{"formula": "ilmenite-type manganese metagermanate", "sg": "R-3", "case": "+0.8% biaxial strain in the (0001) plane", "experimental value": "unstrained MnGeO3 (Pbca): volume = 12.07 Å³/atom (diffraction)", "xc": "DFT (PBEsol)", "volume [Å³/atom]": 10}
{"formula": "TlAuAsCl", "sg": "P3m1", "xc": "DFT (LDA)", "remark": "doubtful: it relaxed to a cell whose proportions differ from the given one's by over 8%", "volume [Å³/atom]": 28}